Simulation summary

When Ni7AuSn8 (P-3m1) is calculated with SG4, the volume per atom is 17.4 Å³ per atom.

We ran DFT-PBEsol on BeMg2SeTe2 (Imm2) (+1.2% biaxial strain in the (010) plane) and found that its volume per atom is 27.3 Å³ per atom.

When molybdenum mononitride (P63/mmc) (-1% biaxial strain in the (11-20) plane) is calculated with DFT-r2SCAN, the volume per atom is 9.9 Å³ per atom. In the lab, unstrained MoN (P63mc) shows a volume of 10.01 Å³/atom (diffraction).

When dysprosium pyrosilicate (C2/m) is calculated with DFT-HSE06, the volume per atom is 13.2 Å³ per atom. Measurements on Dy2Si2O7 (P-1) find a volume of 12.03 Å³/atom (293 K, diffraction).

When AuCu5 intermetallic (P-62m) is calculated with HISS, the volume per atom is 13.0 Å³ per atom.

We ran rVV10 on C9H11NO3 (P1) (at 2 GPa) and found that its volume per atom is 8.2 Å³ per atom. In experiments on C9H11NO3 (P1) at ambient pressure, the volume is 9.32 Å³/atom (173 K, diffraction).

When tantalum niobium carbide (Ta2NbC3) (Cmmm) is calculated with DFT-PBEsol, the volume per atom is 11.0 Å³ per atom.

When C18H10Cl2O2S2 (P-1) (+1.5% uniaxial strain along [100]) is calculated with HSE06+D3, the volume per atom is 11.5 Å³ per atom. When unstrained C18H10Cl2O2S2 (P-1) is measured, the volume is 11.20 Å³/atom (130 K, diffraction).

We ran DFT (LDA) on bismuth(III) fluoride (P63/mmc) and found that its volume per atom is 12.3 Å³ per atom. Experimentally, BiF3 (Fm-3m) has a volume of 12.10 Å³/atom (295 K, diffraction).

When Anh-B (Mg14Si5O24) is calculated with DFT-HSE06, the volume per atom is 9.7 Å³ per atom. As measured, it has a volume of 9.72 Å³/atom (diffraction).

We ran vdW-DF2 on Pb3Mg3SSe5 (P3m1) and found that its volume per atom is 26.8 Å³ per atom.

We ran DFT-r2SCAN on V3MoN2 (P3m1) and found that its volume per atom is 10.9 Å³ per atom.

We ran DFT-PBEsol on La3AsS3 (P21/m) and found that its volume per atom is 28.0 Å³ per atom.

We ran rMS-RPBEl on Mg3YTe4 (Cmmm) and found that its volume per atom is 28.0 Å³ per atom.

We ran PBEsol+D3 on cesium sodium antimonide (CsNa2Sb) (Fm-3m) and found that its volume per atom is 31.1 Å³ per atom.

We ran DFT-r2SCAN on barium strontium magnesium oxide (BaSr2Mg3O6) (C2) and found that its volume per atom is 15.8 Å³ per atom.

When cobalt platinum nickel silicide (CoPt4Ni3Si4) (Pm) (+3% biaxial strain in the (001) plane) is calculated with SevenNet-0 (machine-learned potential), the volume per atom is 13.2 Å³ per atom.

We ran PET-OMat-S+D3(BJ) (machine-learned potential) on Hf2SnS5Se (P3m1) (-1.5% biaxial strain in the (0001) plane) and found that its volume per atom is 21.9 Å³ per atom.

When Mo5V intermetallic (C2/m) is calculated with MACE-MPA-0 (machine-learned potential), the volume per atom is 15.4 Å³ per atom.

When Cs3Cl2Br (P-6m2) (-0.8% uniaxial strain along [0001]) is calculated with PET-OMat-S (machine-learned potential), the volume per atom is 46.0 Å³ per atom.

When orthorhombic perovskite barium metatitanate is calculated with MACE-MPA-0 (machine-learned potential), the volume per atom is 13.5 Å³ per atom. Experimentally, it has a volume of 12.87 Å³/atom (diffraction).

When SrB2MnO6 (R-3) (spins parallel) is calculated with vdW-DF2, the volume per atom is 11.5 Å³ per atom.

When MnRu4Pb3 intermetallic (I4/mmm) is calculated with DFT-HSE06, the volume per atom is 16.8 Å³ per atom.

We ran PET-MAD-S 1.6 (machine-learned potential) on vanadium cobalt iridium silicide (V2CoIrSi2) (P-4m2) (-1% uniaxial strain along [110]) and found that its volume per atom is 14.3 Å³ per atom.